DFT results

## Sn2Ge2SSe3 [Pm], +2% biaxial strain in the (001) plane
r2SCANh+SOC results
theoretical VBM–CBM gap: 1.5 eV

## TiWC2 [R3m]
SevenNet-0 (machine-learned potential) results
elastic stiffness coefficient c44: 96.42 GPa
Voigt-Reuss-Hill Poisson ratio ν_VRH: 0.346
longitudinal wave velocity of the polycrystalline aggregate: 6.707 km s⁻¹
S-wave velocity of the polycrystalline material: 3.257 km s⁻¹
ΘD (elastic): 498.2 K

## AgAlTeSe [I212121]
PET-MAD-S 1.6+D3(BJ) (machine-learned potential) results
V/N: 27 Å3/atom

## CuZn2AlS4 [I-42m]
DFT-PBEsol results
V/N: 19 Å3/atom

## V2MoSi [P42/mmc]
hybrid DFT (HSE06) results
theoretical VBM–CBM gap: 0.0 eV

## CsRbGa2O4 [I-4]
DFT (r2SCAN) results
hole effective mass mh* harmonically averaged over directions: 2.416 m₀

## Cd3HgZn2S6 [P3m1]
DFT (r2SCAN) results
V/N: 23 Å3/atom

## W2IrCo [P4/mmm]
HSEsol results
compression modulus: 359 GPa

## Zn2SiO4-III [Pnma], +3% shear strain between [001] and [010]
PET-OMat-S+D3(BJ) (machine-learned potential) results
energy difference ΔE with respect to the unstrained lattice: 1.305 meV/atom
τ: 1.115 GPa

## InGaAl3N5 [R3m]
DFT-PBEsol results
elastic stiffness coefficient c13: 87.63 GPa
elastic stiffness coefficient c33: 396.7 GPa
elastic stiffness coefficient c44: 76.67 GPa
Voigt-Reuss-Hill Poisson ratio ν_VRH: 0.279
empirically predicted hardness HV: 14.13 GPa
longitudinal wave velocity of the polycrystalline aggregate: 7.975 km s⁻¹

## BeZnGe2As4 [I-4]
DFT-PBEsol results
remark: doubtful
ε∞ (isotropic average): 14.60
mean long-wavelength refractive index: 3.821

## Mg3Zn2 [Immm]
HSEsol results
theoretical VBM–CBM gap: 0.0 eV

## Mg3ZnS4 [R-3m], on the lattice of Mg3ZnSe4
DFT-PBEsol results
theoretical VBM–CBM gap: 1.5 eV

## Ba2N [P4/nmm]
SevenNet-l3i5 (machine-learned potential) results
V/N: 44 Å3/atom
experiment: Ba2N (R-3m): volume = 35.03 Å³/atom (293 K, diffraction)

## AuAg3 [P-6m2]
DFT (r2SCAN) results
ΔHf: 0.0 eV/atom

## Sn2Cd3SSe4 [R3m]
HISS results
remark: doubtful
theoretical VBM–CBM gap: 0.5 eV

## Al5Sn [Cmmm]
PET-OMAD-S (machine-learned potential) results
remark: without LO-TO splitting
maximum zone-center phonon frequency (no LO-TO splitting): 270 cm^-1

## SrNi3 [R-3m]
OFR2 results
V/N: 18 Å3/atom

## MoRh [P2/m]
HISS results
V/N: 14 Å3/atom

## Mg2GeSiN4 [I-4]
DFT (r2SCAN) results
V/N: 11 Å3/atom

## CaPtP [I41md]
DFT (r2SCAN) results
phonon resistivity ρph perpendicular to c at T = 300 K: 29.64 μΩ·cm
phonon resistivity ρph parallel to c at T = 300 K: 32.08 μΩ·cm
λe-ph: 0.439
conduction-electron mean free path at 300 K: 6.611 nm

## Ta8Co3Si [P422]
hybrid DFT (HSE06) results
compression modulus: 238 GPa

## ZrAgInAl [Pmmm]
WC results
mean density of states in a window of roughly ±0.2 eV centred on EF: 0.369 states/eV per atom
Fermi velocity averaged over the Fermi surface: 5.793 10⁵ m/s

## InGa2Al2P5 [I-4m2]
vdW-DF-C09 results
effective mass of electrons: 0.28 m₀

## Sr3Ti2SnO9 [P-3m1], -3.6% uniaxial strain along [11-20]
rigid-ion Morse (force field) results
V/N: 12 Å3/atom

## Sc2Al2AsS3 [Imm2]
r2SCAN+rVV10 results
V/N: 18 Å3/atom

## Sr2CaWO6 [C2/m]
DFT-PBEsol results
effective mass of electrons: 0.94 m₀

## Ga3AlNAs3 [Pmm2]
PBEsol0 results
theoretical smallest valence-to-conduction band gap at the same k-point: 1.505 eV

## Cu2CdSnTe2S2 [Fmm2]
DFT-PBEsol results
ΔHf: -0.3 eV/atom

## KGeP [P3m1]
DFT (LDA) results
elastic stiffness coefficient c13: 22.54 GPa
elastic stiffness coefficient c33: 64.18 GPa
elastic stiffness coefficient c44: 22.88 GPa
Voigt-Reuss-Hill Poisson ratio ν_VRH: 0.247
longitudinal wave velocity of the polycrystalline aggregate: 4.833 km s⁻¹
S-wave velocity of the polycrystalline material: 2.801 km s⁻¹

## PtN2O2 [R-3m]
SevenNet-l3i5+D3(BJ) (machine-learned potential) results
remark: without LO-TO splitting
maximum zone-center phonon frequency (no LO-TO splitting): 2419 cm^-1

## Na2ZnCl4 [Cmmm]
PET-OMat-S (machine-learned potential) results
V/N: 25 Å3/atom